DFT results

When Sc<sub>5</sub>Ga<sub>3</sub>O<sub>12</sub> (R3) is calculated with DFT-HSE06, the theoretical bandgap energy is 5.64 eV. When GaAl<sub>2</sub>As<sub>3</sub> (I-4m2) is calculated with HSE06@PBE, the theoretical bandgap energy is 1.78 eV. Experiment gives LaLuO3 (Pnma) an optical gap of 5.6 eV (at an unstated temperature, on a single crystal). We ran DFT-PBEsol on lanthanum lutetium oxide (P3m1) and found that its theoretical bandgap energy is 4.01 eV. We ran DFT-PBEsol on the (0 0 1) potassium tetrathioantimonate surface (I-43m) (11.5 Å film) and found that its theoretical bandgap energy is 2.17 eV. When the (11-20) surface of Ge3SSeTe (P3m1) (9.9 Å film) is calculated with DFT-PBEsol (remark: doubtful: the cells may differ in a second way, such as a distortion that only some of them made, so their differences needn't come from the stated change), the theoretical bandgap energy is 0.54 eV. We ran DFT-HSE06 on InAlGa2As3Sb (Cm) and found that its theoretical bandgap energy is 1.07 eV. In experiments on bulk CuZn (Pm-3m), the band gap is 0 eV (metallic, no gap). When the (110) surface of β-brass (CuZn) (Pm-3m) (6.3 Å film) is calculated with DFT (LDA), the theoretical bandgap energy is 0.00 eV. When bulk InAgTe2 (I-42d) is measured, the band gap is 1.04 eV. When the (1 0 0) InAgTe<sub>2</sub> surface (P-42<sub>1</sub>m) (14.7 Å film) is calculated with DFT-PBE, the theoretical bandgap energy is 0.84 eV. When CdSnI2Br2 (C2/m) is calculated with GLLB-SC, the theoretical bandgap energy is 2.65 eV. When an atomically thin sheet of GST-124 (R3m) (1 layer) is calculated with DFT-PBE, the theoretical bandgap energy is 0.37 eV. When CsKF<sub>2</sub> (P4/mmm) is calculated with RPBE, the theoretical bandgap energy is 5.30 eV. We ran DFT-PBEsol on SnSi<sub>2</sub>Ge<sub>3</sub> (Cmc2<sub>1</sub>) and found that its theoretical bandgap energy is 0.15 eV. When the (0 0 1) tetragonal γ-lithium metaaluminate surface (9.4 Å film) is calculated with HSE06@PBE, the theoretical bandgap energy is 5.45 eV. We ran HSE06@PBE on an atomically thin sheet of ZrPtSe<sub>4</sub> and found that its theoretical bandgap energy is 0.69 eV. When the (11-20) surface of In3NPAs (P3m1) (8.0 Å film) is calculated with DFT-PBEsol, the theoretical bandgap energy is 0.65 eV. We ran DFT (LDA) on the (100) surface of lautite (CuAsS) (Pnma) (16.8 Å film) and found that its theoretical bandgap energy is 0.00 eV. Experiment gives PtSe2 (1T, P-3m1) a band gap of 1.79 eV (monolayer, scanning tunneling spectroscopy). We ran rev-vdW-DF2 on an atomically thin sheet of 1T-platinum(IV) selenide (1 layer) and found that its theoretical bandgap energy is 1.28 eV. When the (110) surface of BeFeNiSi (F-43m) (9.5 Å film) is calculated with DFT-PBE (remark: doubtful), the theoretical bandgap energy is 0.00 eV. When 4H-germanium (P6<sub>3</sub>/mmc) is calculated with RPBE, the theoretical bandgap energy is 0.00 eV. When the (1 0 0) Al<sub>5</sub>PAs<sub>4</sub> surface (Imm2) (6.0 Å film) is calculated with DFT-PBEsol, the theoretical bandgap energy is 0.22 eV. When NbOI2 (C2) is measured, the optical gap is 1.74 eV (nanostructure, 100 nm, optical absorption). When an atomically thin sheet of niobium oxydiiodide (C2) (1 layer) is calculated with HSE06@PBE, the theoretical bandgap energy is 1.71 eV. We ran DFT-PBEsol on Ba2Ag2PBi (P-6m2) and found that its theoretical bandgap energy is 0.00 eV. We ran DFT-PBEsol on the (1 1 0) SrCaTe<sub>2</sub> surface (P4/mmm) (19.4 Å film) and found that its theoretical bandgap energy is 1.57 eV. When a (10-10) film of ZnO (about 8 Å thick) is calculated with PBE+D4, the theoretical bandgap energy is 1.00 eV.